Simulation summary

Task: estimate the r2SCAN+U result for CaFeTeO6 [No. 163].
Answer: electron effective mass 2.60 m_e

Task: estimate the DFT-HSE06 result for Na5FeO4 [No. 61].
Answer: highest Fe on-site moment magnitude within atom-centered spheres 3.72 μ_B and highest O on-site moment magnitude within atom-centered spheres 0.19 μ_B

Task: estimate the DFT-r2SCAN result for zincblende magnesium sulphide.
Answer: dE_g/dP 88.8 meV/GPa, computed hydrostatic deformation potential of the gap (dE_g/dlnV) -5.32 eV, computed aV (lowest direct gap) -5.32 eV and bulk modulus under hydrostatic loading 59.8 GPa
Experimentally, MgS (Fm-3m) has a bulk modulus of 78.9 GPa (powder, high-pressure equation of state).

Task: estimate the r2SCAN+U+rVV10 shifted to the HSE06 gap result for Ag5CrBr8 [No. 65].
Answer: long-wavelength index of refraction 2.16, optical permittivity ε_opt 4.65, RI at 589 nm 2.29, long-wavelength Δn 0.029, Δn(589 nm) 0.028 and direct absorption onset at α = 1 μm⁻¹ 1.97 eV